First-principles data

Ru2Pt2GeSi3 (Pm); HSE06 (remark: doubtful: the step to a band edge, which was taken from another method's bands, may not hold here); calculated band-gap energy 0.00 eV
wurtzite SiGe; PBE0; calculated band-gap energy 1.67 eV [experiment: Si0.5Ge0.5 (alloy, amorphous): optical gap = 1.43 eV (film, hydrogenated a-Si,Ge:H, about 50 at.% Ge, magnetron sputtered, Tauc plot)]
InSe (indium(II) selenide), two-dimensional crystal; HSE06@PBE; calculated band-gap energy 2.41 eV
triclinic WHfGeSiO₈ (P1̄), at the lattice parameters of HfPbGeSiO₈; r²SCAN (remark: doubtful: the gap is so narrow that the bands may be crossed or inverted); calculated band-gap energy 0.09 eV
rhombohedral GaSc₄N₅ (R3̄m); PBE; calculated band-gap energy 0.38 eV
monoclinic Ni₂PAs (C2/m), (100)-plane biaxial strain: +2.4%, cell clamped out of plane; PBEsol; calculated band-gap energy 0.00 eV
trigonal In₄Se₃S (P3m1), -1% equibiaxial strain in (0001); HSE06; calculated band-gap energy 1.37 eV
monoclinic ZnCdMg₂O₄ (Cm); HSEsol; calculated band-gap energy 2.77 eV
trigonal AlGaSb₂ (P3m1); GLLB-SC; calculated band-gap energy 0.49 eV
FeI3O9 (P63); PBE (remark: not the ground state; doubtful); calculated band-gap energy 0.87 eV [experiment: band gap = 2.1 eV (powder, optical absorption)]
cubic perovskite lead metastannate; GW (G0W0 from PBE); calculated band-gap energy 2.08 eV [experiment: PbSnO3 (Fd-3m): band gap = 2.8 eV (powder, UV-vis diffuse reflectance)]
Na6Te2O8FCl (Fm-3m); MS2; calculated band-gap energy 3.41 eV
orthorhombic Sn₂SeTe (Pmc2₁); PBE; calculated band-gap energy 0.00 eV
monoclinic AlIn₆N₇ (C2/m); HSE06+D3(BJ)-ATM; calculated band-gap energy 1.04 eV
cubic CuAu₃ (Pm3̄m), uniaxial strain ε = +2% along [001]; LDA; calculated band-gap energy 0.00 eV [experiment: unstrained CuAu3 (ordered L1_2, Pm-3m): band gap = 0 eV (metallic, no gap)]
tetragonal AlFe₂Mo (I4/mmm); r²SCAN; calculated band-gap energy 0.00 eV